Simulation summary

At the MACE-MPA-0 (machine-learned potential) level, Al2InGaSe6 in R3 shows a heat of formation of -0.58 eV per atom.

According to DFT (PBEsol), a sheet of SbVSe4 (-1.6% uniaxial strain in its plane, at right angles to a shortest lattice vector) has a magnetization M of 0.02 μ_B/atom.

At the DFT (PBEsol) level, CoRu intermetallic in Pm-3m shows a heat of formation of 0.35 eV per atom.

At the WC level, Mn2SiTeO7 in Cm (-1.6% biaxial strain in the (001) plane) shows a maximum local spin moment of 3.589 μB.

According to WC, AlCu intermetallic in R-3m has an electronic DOS in a window of about ±0.2 eV centered on the Fermi energy of 0.327 states/eV per atom and an average band velocity magnitude at EF of 9.688 10⁵ m/s.

Experimentally, CoPt (P4/mmm) has a volume of 13.34 Å³/atom (diffraction). According to r2SCAN meta-GGA, CoPt intermetallic in P63/mmc has a volume of 13.4 Å³/atom.

At the DFT (PBE) level, thulium manganese nickel carbide (Tm3Mn2Ni11C2) in Cmmm shows a heat of formation of -0.28 eV per atom.

Experiment gives SiO2 (P43212) a = 7.456, c = 8.604 Å (keatite, tetragonal). Experiment gives SiO2 (hexagonal quartz-like) a density of 2.65 g/cm³. According to DFT (PBEsol), keatite (silica) has a cell parameter a of 7.529 Å, a c-axis lattice parameter of 9.130 Å, a mass density of 2.313 g/cm^3, an average nearest-neighbor distance ⟨dNN⟩ of 1.615 Å and a min. NN distance for Si of 1.612 Å.

According to DFT (PBE), vanadium niobium oxide (VNbO4) in Cmmm (-4.5% uniaxial strain along [100], other dimensions held) has an electronic DOS in a window of about ±0.2 eV centered on the Fermi energy of 0.657 states/eV per atom, a spin polarization P close to the Fermi level of 84.79 % and a maximum local spin moment of 1.180 μB.

At the DFT (PBE) level, ordered In0.5Ga0.5P0.5Sb0.5 in R3m shows a heat of formation of -0.21 eV per atom.

At the DFT (PBEsol) level, Ta3NbO10 in Amm2 (-2.4% biaxial strain in the (001) plane) shows a cell parameter a of 6.960 Å, a lattice parameter b of 6.974 Å, a c-axis lattice parameter of 9.626 Å, a mass density of 5.657 g/cm^3, an average nearest-neighbor distance ⟨dNN⟩ of 1.859 Å and a longest O bond length in the first coordination shell of 1.976 Å.

At the MACE-MPA-0 (machine-learned potential) level, platinum palladium silicide (PtPdSi2) in Pmn21 shows a bulk modulus K of 166 GPa.

At the MACE-MPA-0 (machine-learned potential) level, TaNbC2 in P-6m2 shows a volume of 13.1 Å³/atom.

According to DFT (PBEsol), a nanosheet of BiSb3Se3Te3 (+3% uniaxial strain in its plane, at right angles to a shortest lattice vector) has a lateral strain ε_lat (in-plane) of -0.750 %.

At the PBE+D3(BJ) level, Ga2Al4As3Sb3 in Cm (+0.75% biaxial strain in the (100) plane) shows a mh* (harmonic average over directions) of 0.141 m_0.

At the DFT (PBEsol) level, Ti3CuAl2 intermetallic in P2/m (+6.75% shear strain between [001] and [010]) shows an average nearest-neighbor distance ⟨dNN⟩ of 2.678 Å, a shortest bond length from Cu to its first coordination sphere of 2.639 Å and a longest Cu bond length in the first coordination shell of 2.870 Å.

At the r2SCAN meta-GGA level, NaHF2 (sodium bifluoride) in R-3m (-3.6% uniaxial strain along [0001], other dimensions held) shows an E(ε) − E(0) of 6.086 meV per atom and a σ_uniaxial (tensile > 0) of -4.397 GPa.

At the DFT (PBE) level, tantalum cobalt phosphide (Ta5Co4P4) in I4/m shows a maximum local spin moment of 0.000 μB.

According to vdW-DF, SnO in Pmn21 has an energy difference ΔE with respect to the Cmc21 phase of -25.03 meV per atom.

According to SevenNet-l3i5 (machine-learned potential), copper aluminum vanadium oxide (Cu4AlVO8) in P2/m (remark: without LO-TO splitting) has a maximum zone-center phonon frequency (no LO-TO splitting) of 675 1/cm.

According to PET-OMat-S (machine-learned potential), Ge2Sb2S2Te3 in Cm has a heat of formation of -0.08 eV per atom.

At the DFT (PBEsol) level, MnCoNi2 in Pmmm (+1% uniaxial strain along [001]) shows a longest Co bond length in the first coordination shell of 2.495 Å and a strain averaged over the two transverse directions of -0.239 %.

At the DFT (PBEsol) level, W2Mn3Si in P63/mmc (-1.2% uniaxial strain along [0001]) shows a volume of 12.3 Å³/atom.

In experiments on unstrained ZrSiS (tetragonal PbFCl-type, P4/nmm), the highest zone-centre phonon is 347 cm⁻¹ (single crystal, 300 K, Raman spectroscopy). According to revPBE, ZrSiS (zirconium silicon sulfide) in P4/nmm (+1% biaxial strain in the (001) plane) (remark: without LO-TO splitting) has a maximum zone-center phonon frequency (no LO-TO splitting) of 333 1/cm.